{"compound": "low-temperature 2H-BaMnO3", "system": "double counting: following, kelvin: 600", "method": "PBEsol+DMFT at 600 K, paramagnetic", "paramagnet's gap by DMFT [eV]": 1.6, "paramagnet's largest lasting local moment along one axis by DMFT [μB]": 2.9, "largest instantaneous local moment along one axis by DMFT [μB]": 3.11}
{"compound": "CsBr3", "space_group": "Pnma", "method": "r²SCAN+rVV10", "formation energy [eV/atom]": -1.1, "experimental value": "formation enthalpy -432.6 kJ/mol, or -1.121 eV/atom (298.15 K, National Bureau of Standards evaluation of measurements)"}